How well do first-principles methods describe Be4B (P4/nmm)?

Transverse speed of sound: calculated: r²SCAN 8.99 km/s | expt.: 8.38 km/s (ceramic, contains BeO and BeB2 impurities, some porosity)
Longitudinal speed of sound: calculated: r²SCAN 13.4 km/s | expt.: 12.42 km/s (ceramic, 1.5% voids)
Lattice constant a: calculated: revTPSS 3.337 Å; vdW-DF-cx 3.358 Å; optB88-vdW 3.342 Å; rVV10 3.341 Å; revPBE 3.37 Å; revPBE+D3 3.258 Å; BLYP 3.36 Å; r²SCAN 3.344 Å; PBE0 3.338 Å; LAK 3.349 Å; PBE 3.349 Å; LDA 3.302 Å; PBEsol 3.337 Å; HSE06 3.339 Å | expt.: 3.38 Å (295 K)
Volume: calculated: HSE06 7.81 Å³/atom; vdW-DF3-opt2 7.77 Å³/atom; PBE0 7.81 Å³/atom; LDA 7.52 Å³/atom; rVV10 7.79 Å³/atom; revPBE 8 Å³/atom; RPBE 8.03 Å³/atom; PBE+D3 7.47 Å³/atom; r²SCAN 7.85 Å³/atom; vdW-DF2 7.81 Å³/atom; BLYP 7.9 Å³/atom; PBEsol 7.77 Å³/atom; PET-OMAD-S (machine-learned potential) 7.804 Å³/atom; PBE 7.85 Å³/atom | expt.: 8.00 Å³/atom (diffraction)
Shear modulus: calculated: LDA 161 GPa; PBEsol 153 GPa; r²SCAN 160 GPa; rVV10 153 GPa; BEEF-vdW 154 GPa; optB88-vdW 149 GPa; SCAN 156 GPa; PBE0 157 GPa; HSE06 161 GPa; PBE+D3 166 GPa; HSE06+D3 177 GPa; PBE 151 GPa; rev-vdW-DF2 150 GPa; revPBE 146 GPa | expt.: 135 GPa (ceramic, contains BeO and BeB2 impurities and some porosity)
Density: calculated: PBE 1.98 g/cm³; r²SCAN 1.98 g/cm³ | expt.: 1.94 g/cm³ (tetragonal, theoretical density); 2.1 g/cm³ (pycnometry)
Poisson's ratio: calculated: r2SCAN+rVV10 0.087; BEEF-vdW 0.106; PBE0 0.097; BLYP 0.106; vdW-DF3-opt2 0.104; r²SCAN 0.088; HSE06 0.088; LAK 0.086; PBEsol 0.1; r2SCANh 0.086; PBE 0.102; optB86b-vdW 0.103; revPBE+D3 0.084; LDA 0.101 | expt.: 0.094 (ceramic, 1.5% voids)
Formation energy: calculated: SCAN -0.008 eV/atom; AM05 0.005 eV/atom; r2SCAN+D4 -0.02 eV/atom; LDA -0.021 eV/atom; vdW-DF-cx -0.021 eV/atom; r2SCANh -0.012 eV/atom; PBEsol -0.013 eV/atom; HSE06 -0.017 eV/atom; BEEF-vdW -0.008 eV/atom; HSEsol -0.014 eV/atom; r2SCAN+D3 -0.012 eV/atom; PBE0 -0.011 eV/atom; PBE -0.017 eV/atom; r²SCAN -0.016 eV/atom | expt.: -18.8 kcal/mol, or -0.163 eV/atom (formation enthalpy, 298 K)
Lattice constant c: calculated: RPBE 7.059 Å; LDA 6.893 Å; revPBE+D3 6.808 Å; vdW-DF-cx 7.035 Å; PBE0 7.005 Å; revTPSS 7.007 Å; PBE 7 Å; r2SCAN+rVV10 6.997 Å; r²SCAN 7.016 Å; SCAN 7.009 Å; HSE06 7.005 Å; PBE+D3 6.888 Å; PBEsol 6.978 Å; BEEF-vdW 7.022 Å | expt.: 7.06 Å (295 K); 7.05 Å (tetragonal)
Bulk modulus: calculated: AM05 141 GPa; r²SCAN 141 GPa; PBE0 142 GPa; HSE06 142 GPa; BLYP 135 GPa; SCAN 140 GPa; PET-OMAD, Reuss's bound at 300 K, on a structure that the potential relaxed and DFT didn't 122 GPa; optB88-vdW 139 GPa; HSEsol 143 GPa; PBEsol 141 GPa; PET-OMat, Reuss's bound at 300 K, on a structure that the potential relaxed and DFT didn't 125 GPa; PBE 139 GPa; rVV10 141 GPa; LDA 148 GPa | expt.: 132 GPa (ceramic, contains BeO and BeB2 impurities, some porosity); 123 GPa (298 K, adiabatic)